First-principles data

We ran PET-OMAD-S (machine-learned potential) on GaIn₂Te₂Se (space group P3m1) (biaxial ε_∥ = -3%, (0001) plane) and found that its volume is 25.4 Å3/atom. When Li2BiSbS4 (space group Pmma) (at 0.5 GPa) is calculated with DFT (PBEsol), the volume is 20.6 Å3/atom. We ran DFT (PBE) on alpha-AlF₃ and found that its volume is 11.8 Å3/atom. Measurements on it find a volume of 10.92 Å³/atom (diffraction). When TiSiO₄ (space group C2) is calculated with DFT (PBEsol), the volume is 20.5 Å3/atom. When Ag9CuIn2Sn4 (space group Cm) is calculated with DFT (PBEsol), the volume is 19.0 Å3/atom. When NbP (space group P-6m2) is calculated with revPBE, the volume is 16.2 Å3/atom. We ran MACE-MPA-0+D3(BJ) (machine-learned potential) on Zr₃GeO₈ (space group Cmmm) and found that its volume is 12.2 Å3/atom. When Zr3GeO8 (I-42m) is measured, the volume is 10.91 Å³/atom (diffraction). We ran DFT (PBE) on SnSi2C3 (space group I-4m2) and found that its volume is 12.3 Å3/atom. We ran DFT (PBEsol) on Ti₂PbBaS₆ (space group P4/mmm) and found that its volume is 21.2 Å3/atom. When Sc5Nb (space group Pmm2) is calculated with DFT (PBEsol), the volume is 21.9 Å3/atom. When Cd2Mg6S5Se3 (space group P3m1) (+3% biaxial strain in the (0001) plane) is calculated with DFT (PBEsol), the volume is 25.1 Å3/atom. We ran PET-MAD-S 1.6+D3(BJ) (machine-learned potential) on Ru4Ge3C (space group R3) and found that its volume is 13.4 Å3/atom. When AlIn₃Y₂N₆ (space group Cm) is calculated with revTPSS, the volume is 12.8 Å3/atom. When BaCuZrO4 (space group I4mm) (at 8 GPa) is calculated with DFT (PBE), the volume is 13.1 Å3/atom. We ran DFT (LDA) on ordered Cd₀.₅Zn₀.₅O (space group P3m1) (biaxial ε_∥ = +1.5%, (0001) plane) and found that its volume is 13.6 Å3/atom. When ordered InP₀.₅As₀.₅ (space group I4̄2d) (under uniaxial strain of +1% in the [001] direction) is calculated with r²SCAN+D4, the volume is 26.9 Å3/atom. When SnCl₄ (space group P2/c) is calculated with PET-MAD-S 1.6+D3(BJ) (machine-learned potential), the volume is 26.6 Å3/atom. When Ba2ScTaO6 (space group P4/mmm) is calculated with SevenNet-l3i5 (machine-learned potential), the volume is 14.5 Å3/atom. We ran PET-OMAD-S (machine-learned potential) on Sn₂SiGeSe₈ (space group P1̄) and found that its volume is 24.3 Å3/atom. When SnAuInLi (space group F4̄3m) is calculated with DFT (PBEsol), the volume is 20.0 Å3/atom. We ran RPBE on spinel Al₂CdO₄ and found that its volume is 11.1 Å3/atom. We ran DFT (PBEsol) on ZrN (space group P6₃/mmc) (initialized in the P3̄m1 phase) and found that its volume is 11.7 Å3/atom. In the lab, ZrN (Fm-3m) shows a volume of 11.99 Å³/atom (diffraction). We ran SevenNet-l3i5 (machine-learned potential) on VTiGeSi₃ (space group C2) and found that its volume is 13.8 Å3/atom. We ran MACE-MPA-0 (machine-learned potential) on CoFe₇ (space group C2/m) (under uniaxial strain of +3% in the [001] direction) and found that its volume is 12.0 Å3/atom. When delafossite LuAgO2 (space group R-3m) (+1.5% uniaxial strain along [11-20]) is calculated with DFT (PBEsol), the volume is 15.5 Å3/atom. We ran Stillinger-Weber (force field) on ordered CdS₀.₅Se₀.₅ (space group P3m1) (biaxial ε_∥ = -3%, (0001) plane) and found that its volume is 25.1 Å3/atom. We ran MEAM (force field) on Ni₂FeMn (space group Pmmm) and found that its volume is 11.6 Å3/atom. When Ni₂Co₂SiGe (space group Pm) (under uniaxial strain of +1.5% in the [001] direction) is calculated with DFT (PBEsol), the volume is 10.9 Å3/atom. We ran DFT (PBEsol) on WMoN2 (space group P-3m1) and found that its volume is 9.9 Å3/atom. We ran MACE-MPA-0 (machine-learned potential) on InGaAlSb3 (space group Cm) and found that its volume is 31.7 Å3/atom. When NiCoNa₂O₄ (space group P3̄m1) (biaxial ε_∥ = +1.6%, (0001) plane) is calculated with DFT (PBEsol), the volume is 9.8 Å3/atom. We ran DFT (r2SCAN) on ordered W₀.₇₅Mo₀.₂₅O₃ (space group I4mm) (P = 6 GPa) and found that its volume is 13.6 Å3/atom.